Simulation summary

At the DFT-PBEsol level, ordered Ta0.125Nb0.875C (P2/m) ((001) in-plane biaxial strain of +2%, no out-of-plane cell relaxation) shows a calculated bandgap of 0.00 eV.
At the PW91 level, Li2TaNbO6 (R3) shows a hole effective mass m_h* harmonically averaged over directions of 2.207 m0.
According to PET-OMat-S (machine-learned potential), hcp Y (P63/mmc) (+0.75% uniaxial strain along [11-20]) has a cell volume per atom of 33.0 Å³/atom. Experimentally, unstrained Y (P63/mmc) has a volume of 33.01 Å³/atom (diffraction).
According to GFN1-xTB (tight binding), a sheet of ZrS2 (+1.5% biaxial strain in its plane) has an E(ε) − E(0) of 5.115 meV per atom and a mean normal membrane stress (tension positive) of 1.404 N/m.
According to PET-OMat-S+D3(BJ) (machine-learned potential), InGa3Se2S2 (P3m1) has a cell volume per atom of 24.2 Å³/atom.
According to DFT-PBEsol, InGa3Al2N6 (Cm) (+1% uniaxial strain along [010]) has an electron effective mass m* of 0.19 m0.
According to DFT-PBE, ordered Bi2Se0.75S0.25 (P3m1) (ε_[0001] = +0.8%, uniaxial) has a cell parameter a of 4.219 Å, a lattice constant c of 24.54 Å, a theoretical density of 8.518 g/cm³, a mean nearest-neighbour distance of 3.027 Å, a shortest S nearest-neighbour distance of 2.912 Å and a distance from sulfur to the furthest atom in its first coordination sphere of 3.254 Å.
At the rVV10 level, Mo3ReS6Se2 (Cm) shows an average DOS within approximately ±0.4 eV of the Fermi level of 0.289 states/eV per atom.
At the DFT (LDA) level, ordered MoSe0.25Te1.75 (P3m1) shows a hole effective mass m_h* harmonically averaged over directions of 1.220 m0, a Hill-averaged shear modulus G_H of 33.27 GPa, a Young's modulus E in the Hill approximation of 80.23 GPa, an elastic constant C11 of 143.4 GPa and an elastic constant C12 of 37.31 GPa.
At the MACE-MPA-0 (machine-learned potential) level, Ga2Al2SiO8 (C2/m) (remark: without LO-TO splitting) shows a highest Γ-point phonon frequency of 884 1/cm.
At the GFN1-xTB (tight binding) level, Ga2AlAs3 (Imm2) shows a cell volume per atom of 23.2 Å³/atom.
According to LAK, ordered Na0.5K0.5Cl (R-3m) has a heat of formation of -2.22 eV per atom.
According to DFT-PBE, a 2D sheet of SnGeSeTe (uniaxially strained in-plane by +0.8%, normal to a shortest lattice vector) (remark: doubtful) has an E_vac − E_CBM of 3.23 eV.
According to PBE+U, PbFeCr4O8 (I-4m2) has a cell volume per atom of 12.2 Å³/atom.
According to DFT-PBEsol, Mn3Sn (P63/mmc) has a max. atomic spin moment m_s of 1.657 μ_B. Experiment gives Mn3Sn (P63/mmc) an ordered moment of 3 μB (for Mn, by neutron diffraction).
At the DFT-PBEsol level, HfZr2TiO8 (C222) (+2% (001) biaxial strain) (remark: doubtful) shows a hole effective mass m_h* harmonically averaged over directions of 3.417 m0.
According to DFT-r2SCAN, W2Mo2S7Se (P3m1) has a hole effective mass m_h* harmonically averaged over directions of 0.820 m0.
At the DFT-PBEsol level, Nd2AgGa (P4/mmm) (at a pressure of 6 GPa) shows a magnetic moment of 1.82 μB per atom.
At the DFT-r2SCAN level, Al3As2Sb (I-4m2) (remark: doubtful: it includes the strain energy of another functional's geometry) shows a heat of formation of -0.49 eV per atom.
According to DFT-PBEsol, wurtzite ZnS (P63mc) has a cell volume per atom of 19.3 Å³/atom. As measured, ZnS (P63mc) has a volume of 19.81 Å³/atom (diffraction).
At the rev-vdW-DF2 level, Co4B3 (C2/c) shows a degree of spin polarisation around E_F of -13.68 % and a max. atomic spin moment m_s of 0.184 μ_B.
According to DFT-PBE, ZnAl2Se4 (Fd-3m) (keeping the ZnMn2Se4 lattice) has a mean nearest-neighbour distance of 2.513 Å and a mean Al-site bond distance (CN = 6) of 2.575 Å.
According to DFT-PBEsol, As3SbSeTe5 (Cm) has a cell volume per atom of 27.4 Å³/atom.
According to DFT-HSE06, Al2GaP3 (Cc) has a calculated bandgap of 2.31 eV.
According to r²SCAN+D4, beta-CsCl has a calculated bandgap of 5.52 eV. As measured, CsCl (CsCl type, Pm-3m) has a band gap of 8.3 eV (mostly low-temperature values).
At the WC level, ordered Ta0.4Nb0.6As (C2/m) (at a pressure of 6 GPa) shows a calculated bandgap of 0.00 eV.
According to PBE+D3(BJ), MgZnTe2 (P-4m2) (+0.8% biaxial strain in the (110) plane) has a hole effective mass m_h* harmonically averaged over directions of 0.281 m0.
At the PW91 level, a sheet of PtO2 (+1.6% biaxial strain in its plane) (remark: without LO-TO splitting) shows a highest Γ-point phonon frequency of 550 1/cm.
According to DFT-PBE, HfWO5 (Pmc21) (on the lattice of TiWO5) has a calculated bandgap of 2.92 eV.
At the PET-OMat-S (machine-learned potential) level, GaAlSe3 (C2/m) (-1% (001) biaxial strain) shows a cell volume per atom of 22.7 Å³/atom.
According to DFT-r2SCAN, AgGa2As2 (Cmmm) has a theoretical density of 6.768 g/cm³, a mean nearest-neighbour distance of 2.672 Å, a cell parameter a of 3.790 Å, a unit-cell edge length b of 19.00 Å, a lattice constant c of 2.707 Å and a mean Ag-site bond distance (CN = 6) of 2.704 Å.
At the DFT-PBEsol level, Hf2Nb2VC5 (R3m) shows a heat of formation of -0.74 eV per atom.